rSCAN gives a two-dimensional (2D) nanosheet of Bi3SbSe6 (-1% in-plane uniaxial strain perpendicular to the shortest lattice vector) (remark: doubtful) an E_vac − E_CBM of 4.96 eV.
r2SCAN gives TaAu7 (Im-3m) a mean density of states in a window of roughly ±0.2 eV centred on E_F of 1.343 states/eV per atom.
LDA gives MoWSSe3 (P3m1) (+3% uniaxial strain along [0001], other dimensions held) an orientationally averaged effective hole mass (harmonic average) of 1.034 m_e.
PET-OMAD-S (machine-learned potential) gives Ga2AlAs3 (I-4m2) an atomic volume of 22.8 Å^3/atom.
PBEsol gives yttrium scandium gallium nitride (YSc2Ga3N6) (C2/m) (remark: without LO-TO splitting) a highest-frequency Γ mode without LO–TO splitting of 619 cm^-1.
PBE gives Ga2O3 (gallium oxide) (R-3c) (using the Al2O3 cell parameters) a Voigt–Reuss–Hill shear modulus of 119.3 GPa, a Hill Young's modulus E_H of 322.1 GPa, an elastic modulus C11 of 550.1 GPa, an elastic modulus C12 of 310.1 GPa and an elastic modulus C13 of 261.6 GPa. In experiments on Ga2O3 (R-3c), the Young's modulus is 283.4 GPa (film, (0001) face, nanoindentation). In experiments on unstrained Ga2O3 (C2/m), the shear modulus is 79.9 GPa (single crystal, resonant ultrasound spectroscopy).
r2SCAN gives EuTlSSe (R3m) (remark: doubtful) a mean density of states in a window of roughly ±0.2 eV centred on E_F of 0.730 states/eV per atom and an electron spin polarization in an energy window around E_F of 73.56 %.
SevenNet-l3i5 (machine-learned potential) predicts that Mg7La intermetallic (P4/mmm) (under biaxial strain of -1% in the (001) plane) (remark: without LO-TO splitting) has a highest-frequency Γ mode without LO–TO splitting of 203 cm^-1.